Simulation summary

* CaAg2SiSTe3 [Cm]: AM05 average volume per atom 28.5 Å^3/atom
* LiYAuIn [F-43m]: MACE-MPA-0 (machine-learned potential) speed of sound (longitudinal, polycrystalline) 4.025 km/s, polycrystalline shear wave velocity 2.200 km/s, θ_D from the mean sound velocity 267.6 K
* RbNaO [F-43m]: HSE06 hybrid DFT calculated min. direct gap 3.136 eV, median optical transition energy E_med 8.673 eV
* Zr3Pd4As4 [I-42m]: PET-OMAD-S (machine-learned potential) (remark: without LO-TO splitting) highest optical phonon frequency at Γ 238 cm^-1
* GeS [P3m1], +1% (0001) biaxial strain: HSE06 hybrid DFT calculated energy band gap 1.03 eV; vs measured: unstrained GeS (Pnma): band gap 1.59 eV (single crystal, room-temperature absorption)
* half-Heusler ScPtSb, -2% (110) biaxial strain: r2SCAN meta-GGA strain energy per atom 13.04 meV per atom, average in-plane normal stress (+ tensile, − compressive) -5.022 GPa
* ScGe2TaO8 [I-4]: DFT (PBEsol) (remark: without LO-TO splitting) highest optical phonon frequency at Γ 788 cm^-1
* ZrWTiN2 [Cc]: r2SCAN meta-GGA (remark: doubtful) λ_e-ph 0.295, electronic mean free path ℓ at 300 K 4.893 nm
* PtTa2S4Se2 [C2/m]: rVV10 (remark: without LO-TO splitting) highest optical phonon frequency at Γ 353 cm^-1
* RhCu2Ga [P4/mmm], +3% [110] uniaxial strain: HSE06 hybrid DFT N(E) within ~0.2 eV of E_F 0.175 states/eV per atom, average electron speed at the Fermi level 8.235 10⁵ m/s, strain energy per atom 8.306 meV per atom, uniaxial tensile stress (negative in compression) 6.627 GPa
* MgPbSn2Te4 [P2/m]: DFT (PBEsol) average volume per atom 30.5 Å^3/atom
* B11 TiAg [P4/nmm]: optB88-vdW min. optical phonon freq. at Γ (imag. as negative) 94.59 cm^-1